First-principles data

We ran r2SCAN meta-GGA on Mg5ZnO6 (space group P2/m) and found that its V/N is 9.3 Å3/atom. We ran DFT (PBEsol) on cubic perovskite potassium metaniobate and found that its V/N is 12.6 Å3/atom. In experiments on KNbO3 (P4mm), the volume is 12.98 Å³/atom (diffraction). We ran DFT (PBEsol) on Al2GaInS6 (space group Cm, no. 8) and found that its V/N is 20.2 Å3/atom. When Ga (space group Cmcm) is calculated with PET-OMat-S (machine-learned potential), the V/N is 19.3 Å3/atom. Measurements on Ga (Cmcm) find a volume of 18.68 Å³/atom (257 K, diffraction). We ran DFT (PBE) on In3AlSb2As2 (space group Pm, no. 6) and found that its V/N is 31.6 Å3/atom. We ran MACE-MPA-0 (machine-learned potential) on Ti3SrBa2O9 (space group Amm2, no. 38) and found that its V/N is 13.1 Å3/atom. When CrRhBa2O5 (space group Fmmm, no. 69) is calculated with PBE+U, the V/N is 15.5 Å3/atom. We ran DFT (PBEsol) on HgCdSe2 (space group R3m, no. 160) and found that its V/N is 28.5 Å3/atom.